[HSE06] CrSi23O48 in P1: calculated direct band gap = 4.19 eV
[r2SCAN] Li₂Ag₆Al in P4₂/mnm, tetragonal, neutral lithium vacancy (V_Li): net moment change per monovacancy (ΔM_vac) = 0.00 Bohr magnetons
[DD-r2SCANH with spin-orbit coupling] defect chalcopyrite CdAl₂Se₄ in I-4, tetragonal: excess of the smallest direct bandgap over the fundamental bandgap at the DD-r2SCANH level = 0.00 eV
[r2SCAN+rVV10] Hf₆ON in R-3, rhombohedral: magnetic moment per atom = 0.00 μB/atom
[r2SCAN+U] KNa₂BaFeTi₃Si₄O₁₈ in P1, triclinic, neutral oxygen vacancy (V_O): net moment change per monovacancy (ΔM_vac) = 0.00 Bohr magnetons
[r2SCAN] Ti₃SbN in Pm-3m, cubic: volume = 14.8 Å³ per atom
[HSE06 with spin-orbit coupling where it matters, at 300 K] monoclinic ZnAs₂: m*_DOS,h (HSE06) = 0.84 m₀
[r2SCAN] Nb₃Mo₃AlSn in R3, rhombohedral, (11-23) surface plane: surface energy γ = 2.48 J m⁻²
[r2SCAN] KNd₂CuS₄ in Cmcm, orthorhombic: electronic dielectric permittivity εel (r2SCAN meta-GGA) = 5.87
[r2SCAN+rVV10] CuAl5O8 in F-43m: calculated band gap = 1.36 eV
[PET-OMATPES scaled to r2SCAN, in a cluster expansion on structures that the potential relaxed and DFT didn't] L12 FeNi3 in Pm-3m: DFT-scaled disordering temperature from a machine-learning potential's cluster expansion = 1580 K, temperature of complete disorder from a cluster expansion fitted to a machine-learned potential and scaled to DFT = 1660 K, antisite fraction at 1000 K (MLIP cluster expansion scaled to DFT) = 1.2 %, chemical ordering energy from a cluster expansion fitted to a machine-learning potential and rescaled to DFT = 80 meV atom⁻¹
[HSE06] CuScSe₂ in C2/m, monoclinic: calculated direct band gap = 1.56 eV, calculated SOC-corrected band gap = 1.38 eV
[r2SCAN+rVV10] AgCuCdSiSe₄ in Pc, monoclinic: magnetic moment per atom = 0.00 μB/atom
[the study of doping limits (r2SCAN+rVV10, against HSE06's band edges)] Sb₃AsTe₆ in P2₁/m, monoclinic: p-type pinning level E_pin − E_VBM = -0.10 eV
[r2SCAN] Ca3GeO in Pnma: magnetic moment per atom = 0.00 μB/atom
[r2SCAN+rVV10] Ba₃AlAs₃ in Cmce, orthorhombic: volume = 32.4 Å³ per atom [experiment: volume 32.33 Å³/atom (200 K, diffraction)]
[PBEsol] hexagonal Pd₂Ge, (30-32) surface plane: workfunction = 4.73 eV
[r2SCAN] MnCo₃Ge₂ in P-3m1, trigonal, (0001) surface plane: surface energy γ = 1.21 J m⁻²
[r2SCAN0] AgMg31O32 in P4/mmm: formation energy from the elements = -2.90 eV atom⁻¹
[r2SCAN] Na₄AlTiGe₂O₈(PO₄) in Cc, monoclinic: formation energy from the elements = -2.41 eV atom⁻¹
[r2SCAN+rVV10] RuB₄ in Pnnm, orthorhombic, (101) surface plane: surface energy γ = 1.26 J m⁻²
[r2SCAN] TiTa₂Nb₂ in C2/m, monoclinic, (510) surface plane (remark: on (510), with the saddle 0.63 eV below the gas): energy barrier for dissociating gaseous NH₃ on the surface (r²SCAN) = 0.00 eV
[r2SCAN+rVV10] TlF in Pm-3m, cubic: bulk elastic modulus = 53 GPa [experiment: TlF (Pbcm): bulk modulus 19.1 GPa]
[r2SCAN+U] Cu20O8(NO4)(AsO4)7 in P1: largest local moment = 0.70 Bohr magnetons, magnetisation μ0M = 0.00 T, FM stabilisation energy against the most favourable competing order = -13 meV per magnetic atom